compound  space group  case  method  remark  result  measured
Y₂O₂Te  P3̄m1  -  MACE-MPA-0 (machine-learned potential)  without LO-TO splitting  highest phonon wavenumber at q = 0 (without LO–TO splitting) 347 cm⁻¹  -
Sn5Se4Te  I4/mmm  -  PBEsol  -  compression modulus 53 GPa  -
HfZrIn  P4/nmm  -1.2% equibiaxial strain in (110)  PBEsol  -  mean atomic volume 22 Å3/atom  -
In4HgSeTe2  P2/m  at 2 GPa  HSEsol  doubtful: differences from other cells or methods may come from unequal k-meshes, smearings or other settings  average DOS within approximately ±0.2 eV of the Fermi level 0.322 states/eV per atom  -
In₂Ga₂SbN₅  R3m  -  r2SCAN  -  average DOS within approximately ±0.2 eV of the Fermi level 0.328 states/eV per atom  -
Sn  Cmcm  -  N12-SX  -  calculated energy band gap 0.4 eV  Sn (Fd-3m): band gap 0 eV (at an unstated temperature)
Fe2PtPd  P4/mmm  +2.4% biaxial strain in the (001) plane  r2SCAN  -  lowest zone-centre optic mode frequency (negative when imaginary) 105.5 cm⁻¹  -
ordered In₀.₄Al₀.₆P₀.₈As₀.₂  R3m  -  LDA  -  E_f -0.4 eV per atom  -